Calculated properties

PBE+D3 gives IrBaN (space group P4/mmm) a spin polarization P of the electric current (P < 0 for minority spin) of 0.0 % and a difference between the maximum and minimum plasma frequencies of 6.92 eV.
Measurements on SiO2 (P42/mnm) find a volume of 7.79 Å³/atom (diffraction). r2SCAN meta-GGA predicts that rutile-type SiO2 has a volume per atom of 7.8 Å^3/atom.
r2SCAN meta-GGA gives LiNaTeO4 (space group P2/m) a magnetization M of 0.00 μB per atom.
r2SCAN meta-GGA predicts that NaLi3N4O12 (space group R32) has a ΔE_f of -1.01 eV/atom.